DFT results

1. LaZnPO (R-3m): r2SCAN+D3(BJ) calculated smallest direct gap 1.476 eV; vs experimental value: LaZnPO (P4/nmm): band gap = 1.5 eV (approximate)
2. CaWO4 (I41/a): hybrid DFT (HSE06) (remark: without LO-TO splitting) highest zone-center phonon 949 cm⁻¹; vs experimental value: highest zone-centre phonon = 911 cm⁻¹ (room-temperature Raman scattering)
3. LaYAg2 (Fm-3m): hybrid DFT (HSE06) density of states within about 0.2 eV of the Fermi level 0.526 states/eV per atom, mean Fermi velocity 4.934 10⁵ m/s
4. orthorhombic Mn2Co3Al (No. 65), +2.25% biaxial (100) strain at constant perpendicular cell length: DFT (r2SCAN) lowest optical phonon at the zone centre (negative if imaginary) 148.7 cm⁻¹